Simulation summary

(11-20)-oriented In2CuIrSn2 surface (space group R-3m, no. 166), d_slab = 9.0 Å; PBE (remark: doubtful: it includes the strain energy of another functional's geometry); E_surf 0.64 J/m²
LaMn2Si2 (space group I4/mmm, no. 139); PBE; near-Fermi-level density of states (DOS, window half-width ≈ 0.2 eV) 0.582 states/eV per atom; spin polarization P close to the Fermi level -8.82 %; maximum site-projected spin moment 1.849 Bohr magnetons; vs measured: ordered moment 2.74 μB (for Mn, 4.2 K, neutron powder diffraction)
Na2ZnSnO4 (space group C2/m, no. 12); SevenNet-0 (machine-learned potential) (remark: without LO-TO splitting); highest phonon wavenumber at q = 0 (without LO–TO splitting) 525 cm-1
(001)-oriented scheelite-type strontium molybdate surface, d_slab = 6.1 Å; LDA (remark: doubtful: it includes the strain energy of another functional's geometry); E_surf 0.67 J/m²
Lu2CdS4 (space group I4_1/amd, no. 141), neutral S-on-Cd antisite defect (SCd), 28-site supercell, all Δμ = 0 relative to the elemental phases; PET-MAD-S 1.6 (machine-learned potential); defect formation enthalpy ΔHf 3.63 eV
(010)-oriented Ni2GeSi surface (space group Pmc2_1, no. 26), d_slab = 17.3 Å; PBEsol; computed band gap 0.00 eV
AlH3 (space group R-3c), (11-20) surface, 4.5 Å film; PET-OMAD-S+D3(BJ) (machine-learned potential); E_surf 0.91 J/m²
B8 aluminum phosphide, substitutional Te impurity at the P site (TeP), -0.5% (0001) epitaxial strain, dopant fraction 1/36; r2SCAN (remark: doubtful); near-Fermi-level density of states (DOS, window half-width ≈ 0.4 eV) 0.110 states/eV per atom